Calculated properties

We ran PBEsol+DMFT on NbMo2CrN2 (space group P4mm) (+3% biaxial strain in the (001) plane) and found that its largest persistent d-electron local moment in the paramagnet is 2.776 μB and its largest instantaneous d-shell magnetic moment is 3.168 μB.
We ran PBEsol on Ga2Al3AsSb4 (space group Cm) (+2% uniaxial deformation along [010], cell otherwise fixed) and found that its theoretical bandgap is 0.32 eV.
We ran optB88-vdW on CaRh3Ge2 (space group P6/mmm) (remark: doubtful) and found that its D(E) averaged from about 0.2 eV below to about 0.2 eV above EF is 0.320 states/eV per atom.
When C14H12Cl6Si2 (space group P-1) (at 1 GPa) is calculated with DD-PBE0, the theoretical lowest direct bandgap is 6.569 eV.
We ran PBEsol on Cd4S3Te (space group Cmmm) and found that its mean atomic volume is 21.6 Å3/atom.
When Pd9Ni2Te (space group P4/mmm) is calculated with PBEsol, the magnetization M is 0.24 μB/atom.
We ran r²SCAN on Mn2Ti2CSi2 (space group I4/mmm) (lattice fixed to that of Mn2Zr2CSi2) (remark: doubtful) and found that its elastic tensor component C44 is 52.64 GPa, its νH is 0.206, its longitudinal sound velocity vl (polycrystalline) is 6.771 km/s, its polycrystalline transverse sound velocity is 4.119 km/s and its Debye temperature derived from elastic moduli is 561.6 K.
We ran mBEEF on rock-salt HgSe (space group Fm-3m) and found that its mean atomic volume is 23.6 Å3/atom. When HgSe (F-43m) is measured, the volume is 28.15 Å³/atom (diffraction).
We ran r²SCAN on Ba2CuOsO6 (space group I4/m) (remark: doubtful: it includes the strain energy of another functional's geometry) and found that its formation energy per atom is -1.91 eV per atom.
When SrB2S4 (space group I4/m) is calculated with DD-RSH-CAM, the theoretical lowest direct bandgap is 4.388 eV.
We ran LDA on TaRhCoHg (space group I-4m2) and found that its D(E) averaged from about 0.2 eV below to about 0.2 eV above EF is 0.455 states/eV per atom and its mean carrier speed at the Fermi energy is 4.651 10⁵ m/s.
When Pb2CdS2Se (space group Imm2) ([001], [100] shear strain component = +2.25%) is calculated with PBEsol, the theoretical lowest direct bandgap is 1.016 eV.
When C3H5N3O8 (space group Cmc21) (biaxial ε∥ = -0.5%, (001) plane) is calculated with HSE06+D3(BJ), the theoretical bandgap is 5.60 eV.
We ran PET-OMAD-S (machine-learned potential) on MgHfPtZn (space group P42/mmc) (biaxial ε∥ = +3.6%, (001) plane) and found that its energy relative to the unstrained structure is 15.10 meV/atom and its average of the two in-plane principal stresses (tension taken as positive) is 3.986 GPa.
When CuCN2 (space group P63/mmc) is calculated with PET-OMat-S (machine-learned potential) (remark: doubtful: the cell is unstable against strain in DFT), the elastic tensor component C11 is 61.61 GPa, the elastic tensor component C12 is 134.0 GPa, the elastic tensor component C13 is 80.95 GPa, the elastic tensor component C33 is 336.8 GPa and the elastic tensor component C44 is 12.17 GPa.
We ran HSE06 on AgCuZnSiSe4 (space group I-4) and found that its E_onset (α = 10 μm⁻¹) is 2.990 eV, its R at 589 nm is 21.95 %, its refractive index n (λ = 589 nm) is 2.755, its Im(ñ) at 589 nm is 0.133, its refractive index n (λ = 193 nm) is 2.293 and its Im(ñ) at 193 nm is 1.548.
We ran r²SCAN on CdGa3 (space group Cmmm) (under uniaxial strain of -2% in the [010] direction) and found that its D(E) averaged from about 0.2 eV below to about 0.2 eV above EF is 0.321 states/eV per atom and its stress along the uniaxial loading direction (positive for tension) is -0.759 GPa.
When LaGa2 (space group P6/mmm) is calculated with AM05, the mean atomic volume is 23.1 Å3/atom. Experimentally, it has a volume of 23.72 Å³/atom (293 K, diffraction).
When NaHg2GaS4 (space group I-42m) (biaxial ε∥ = +2.25%, (001) plane) is calculated with r²SCAN, the hole effective mass (harmonic mean over directions) is 0.393 m_e, the energy relative to the unstrained structure is 2.720 meV/atom and the average of the two in-plane principal stresses (tension taken as positive) is 0.773 GPa.
We ran PBEsol on W5Te8 (space group C2/m) (under uniaxial strain of +1.5% in the [001] direction) and found that its mean atomic volume is 23.4 Å3/atom.
When Hf7In (space group Cmmm) (at 3 gigapascals) is calculated with PBEsol, the mean atomic volume is 20.8 Å3/atom.
When CaVS3 (space group Cmc21) is calculated with r²SCAN (remark: doubtful: it includes the strain energy of another functional's geometry), the formation energy per atom is -1.36 eV per atom.
When Mo2IrAg2Pt3 (space group Pmm2) is calculated with HSE06, the formation energy per atom is 0.07 eV per atom.
When Na2Li2ZrS2O2 (space group C2/m) is calculated with MACE-MPA-0 (machine-learned potential), the mean atomic volume is 15.4 Å3/atom.